PET-OMat-S (machine-learned potential) gives YRuZn2 in I4/mmm a lowest zone-center optical phonon frequency (negative if imaginary) of 97.06 1/cm.
DFT-PBEsol predicts that TiSi2C3(11-20) in P3m1 (thickness t = 6.3 Å) has a surface energy per unit area of 2.36 J m⁻².
DFT-r2SCAN gives CaFe2Si2 in I4/mmm a unit-cell parameter a of 3.853 angstrom and a c of 10.51 angstrom. Experiment gives it a = 3.939 Å (powder X-ray diffraction).
PBEsol+DMFT gives a neutral vacant S site (VS) in Ti6CoS2 in P31m (supercell of 27 atoms) a largest long-lived d-shell local moment in the paramagnetic state of 0.236 Bohr magnetons and a maximum instantaneous local moment of a d shell of 1.662 Bohr magnetons.
r²SCAN+rVV10 predicts that an isolated sheet of MnC2O6 in R-3 (1L) (remark: doubtful) has a m_e* of 5.95 m_0.
DFT-r2SCAN predicts that Cu replacing Rh (CuRh) in Sc4Rh2CoZn in R-3m (1 out of 8) has a unit-cell parameter a of 4.540 angstrom, a c of 22.38 angstrom, a ⟨d_NN⟩ (dopant site, 14-fold coordination) of 2.979 angstrom and a volume change per atom of 0.193 %.
r²SCAN+D3(BJ)-ATM predicts that a neutral Si antisite on the Ti site (SiTi) (site 3 of 3) in ordered Hf0.5Ti1.5SiC3 in P3m1 (48-atom supercell, referenced to the pure elements) has a defect formation energy of 0.68 eV.
DFT-HSE06 predicts that Zn replacing Fe (ZnFe) in Ba3Fe2SnO9 in P4/mmm (1 out of 4) (remark: doubtful: the cell isn't fully relaxed) has a near-Fermi-level density of states (DOS, window half-width ≈ 0.4 eV) of 0.063 states/eV per atom, a spin polarization ratio near the Fermi energy of 22.24 %, a net magnetic moment of the simulation cell (spin only) of 10.01 Bohr magnetons and a maximum atom-resolved spin moment of 3.300 Bohr magnetons.
DFT-PBEsol gives Fe3Co2(001) in I4/mmm (thickness t = 7.0 Å) a mean nearest-neighbour (NN) spacing of 2.400 angstrom, a z_max − z_min of the slab's atomic positions of 5.530 angstrom and a shortest interatomic contact of 2.392 angstrom.
mBEEF gives Ti6P2O in C2/m a near-Fermi-level density of states (DOS, window half-width ≈ 0.4 eV) of 0.629 states/eV per atom.
DFT-r2SCAN predicts that IrIn2O6(001) in P4_2/mnm (thickness t = 9.8 Å) has a surface energy per unit area of 1.68 J m⁻².
r²SCAN+rVV10 predicts that S replacing Br (SBr) (2-fold site) in Rb2NaScBr6 in I4/m (1 out of 30) has an energy of substitution of 2.86 eV.
DFT (LDA) gives an isolated sheet of BiRhBr6 in C2 (1L) a cleavage energy E_cl of 0.22 J m⁻².
DFT-PBEsol predicts that Cs3Rb2AuBi2 in R-3m has a compression modulus of 14 GPa.
DFT-PBEsol predicts that LaCo2GeN in Cmcm has a net spin moment of 0.13 μB per atom.
DFT-PBEsol gives a thin film exposing the (001) face of ZrGa2Al3 (thickness t ≈ 12 Å (ordered-cell indices)) a near-Fermi-level density of states (DOS, window half-width ≈ 0.2 eV) of 0.350 states/eV per atom.
PBEsol+D3 gives a neutral vacant Te site (VTe) (5-fold site) in beta-TeI (24-atom supercell, I-rich conditions) (remark: doubtful: it includes the strain energy of another functional's geometry) a defect formation energy of 0.83 eV.
PET-OMAD-S (machine-learned potential) gives Sn replacing Al (SnAl) in Nb4Al3 in Cmmm (1 out of 12) an energy of substitution of 0.91 eV.
HISS predicts that Zn substituting for In in ScCd3InO6 in R3m (1 in 4) has a calculated HOMO-LUMO gap of 0.000 eV and a net magnetic moment of the simulation cell (spin only) of 1 Bohr magnetons.
DFT-PBEsol predicts that SrTiNiAs2(100) in I-4m2 (thickness t = 3.9 Å) has a calculated minimum direct band gap of 0.441 eV.
DFT-r2SCAN predicts that the (010) surface of Mo2SiGe3 in Cm (8.2 Å film) has a near-Fermi-level density of states (DOS, window half-width ≈ 0.2 eV) of 0.648 states/eV per atom.
r²SCAN+SOC gives Zn replacing Nb (ZnNb) in Cr3Si-type Nb3Al (1 out of 24) (remark: doubtful: it includes the strain energy of another functional's geometry) an energy of substitution of -0.04 eV.
DFT (LDA) gives Ca replacing Zr (CaZr) (8-fold site) in D88 Zr5Si3 (10% Ca doping) a near-Fermi-level density of states (DOS, window half-width ≈ 0.4 eV) of 0.632 states/eV per atom.
DFT-r2SCAN gives Au replacing Ti (AuTi) in anti-CdI2-type Ti2O in P-3m1 (5.56% Au doping) a unit-cell parameter a of 2.958 angstrom, a c of 4.873 angstrom, a ⟨d_NN⟩ (dopant site, 3-fold coordination) of 2.587 angstrom and a volume change per atom of 1.692 %.